* beta-Si3N4: PBEsol calculated band gap 4.18 eV [expt.: Si3N4 (amorphous): band gap 5.0 eV (stoichiometric)]
* Cd6S5Se (P3m1): PBE (remark: without LO-TO splitting) highest zone-center phonon frequency 289 cm⁻¹
* Pt2Si (I4/mmm), +0.5% biaxial strain in the (001) plane: PET-OMAD-S (machine-learned potential) volume 15.3 Å³ per atom [expt.: unstrained Pt2Si (I4/mmm): volume 15.49 Å³/atom (diffraction)]
* monoclinic InGaNSb (Pm): SCAN density of states within about 0.2 eV of the Fermi level 0.198 states/eV per atom
* tetragonal LiAsZr2O6 (P4/mmm): MACE-MPA-0 (machine-learned potential) volume 14.1 Å³ per atom
* monoclinic In2Ga5As2Sb5 (Cm), +1% biaxial strain parallel to (100): PBEsol longest distance from Ga to its first shell of neighbours 2.686 Å, strain normal to the (100) plane -0.646 %
* rhombohedral ScGaO3 (R3c), 10 GPa: PBE0 calculated band gap 6.65 eV
* GaSb (F-43m), on the lattice of InSb: PBE mean distance to the nearest neighbour 2.870 Å, mean distance from the Ga site to its 4 nearest neighbours 2.870 Å
* trigonal Na2AgI3 (P-3m1), +1.6% biaxial strain parallel to (0001): GW (G0W0 from LDA) calculated smallest direct gap 3.859 eV
* trigonal ordered In0.5Ga0.5P0.5As0.5 (P3m1), -0.5% biaxial strain parallel to (11-20): PET-OMat-S+D3(BJ) (machine-learned potential) (remark: without LO-TO splitting) highest zone-center phonon frequency 343 cm⁻¹
* orthorhombic CsNbO3 (Amm2): r²SCAN calculated smallest direct gap 4.614 eV
* In3GaTe3Se (Immm), +2.4% uniaxial strain along [100], other dimensions held: PBEsol density of states within about 0.2 eV of the Fermi level 0.410 states/eV per atom, uniaxial stress, positive in tension 2.147 GPa
* monoclinic CdMnTe2 (Pm): PET-OMat-S (machine-learned potential) formation energy -0.28 eV per atom
* Pb2HfNbO6 (P4/mmm), +1% uniaxial strain along [001]: PBEsol volume 13.7 Å³ per atom
* hexagonal Hf3Co3Ge2Si (P-62m): PET-OMat-S (machine-learned potential) formation energy -0.69 eV per atom
* trigonal Zr2TiC3 (P-3m1): PBE resistivity times mean free path, ρλ (along c) 25.64 10⁻¹⁶ Ω m²
* hexagonal CsMnI3 (P63/mmc), +2% biaxial strain parallel to (0001): r²SCAN strain normal to the (0001) plane -0.542 %
* rhombohedral PbTiI6 (R3): PBE+D3(BJ) hole mass (harmonic mean over directions) 0.658 m_e, shear modulus (Hill average) 7.47 GPa, Young's modulus (Hill average) 18.74 GPa, elastic constant C11 24.18 GPa, elastic constant C12 9.13 GPa
* orthorhombic Na3In3P2 (Pmmm): PW91 calculated band gap 0.00 eV
* PtNiAl2 (P21), +1.6% biaxial strain in the (010) plane: PBEsol longest distance from Pt to its first shell of neighbours 2.989 Å, strain normal to the (010) plane -1.242 %
* orthorhombic TaW3C2N2 (Pmm2), +2% biaxial strain parallel to (001): PBEsol lattice constant a 2.965 Å, lattice constant b 5.776 Å, lattice constant c 4.972 Å, density 15.30 g/cm³, mean distance to the nearest neighbour 2.194 Å, shortest distance from N to its first shell of neighbours 2.183 Å
* rhombohedral Y2Sc2InN5 (R3m): PET-OMAD-S (machine-learned potential) volume 12.7 Å³ per atom
* BaSrHf2O6 (P4/mmm), +1% uniaxial strain along [110]: HSE06@PBE (remark: doubtful: the cells may differ in a second way, such as a distortion that only some of them made, so their differences needn't come from the stated change) calculated smallest direct gap 5.595 eV
* rhombohedral ZrSiC2 (R3m), +4.5% biaxial strain parallel to (0001): PET-OMat-S (machine-learned potential) volume 14.4 Å³ per atom
* trigonal ordered Al0.5Ga0.5Sb (P3m1): SCAN formation energy -0.17 eV per atom
* hexagonal BN (P63/mmc), +3.6% biaxial strain parallel to (0001): non-SCC DFTB+LJ (tight binding) mean electron effective mass 0.69 electron masses
* α-LaC2, +1.6% strain applied along the [001] axis: r²SCAN density of states within about 0.2 eV of the Fermi level 0.338 states/eV per atom, mean Fermi velocity 7.375 10⁵ m/s, energy relative to the unstrained cell 4.401 meV/atom, uniaxial stress, positive in tension 4.971 GPa
* hexagonal VN (P63/mmc), lattice fixed to that of FeN: PBE density of states within about 0.2 eV of the Fermi level 0.603 states/eV per atom, mean Fermi velocity 2.937 10⁵ m/s
* monoclinic ordered Mg0.25Cd0.5Zn0.25O (Pm), +0.8% biaxial strain parallel to (100): HSE06@PBE calculated smallest direct gap 2.022 eV
* trigonal ZnSiN2 (P3m1), +1.5% biaxial strain parallel to (0001): PBEsol lowest optical phonon at the zone centre (negative if imaginary) 162.0 cm⁻¹
* trigonal YGaAlN3 (P3m1): r²SCAN (remark: doubtful) hole mass (harmonic mean over directions) 1.048 m_e
* Ba2HfO4 (I4/mmm): PBEsol static dielectric constant 27.8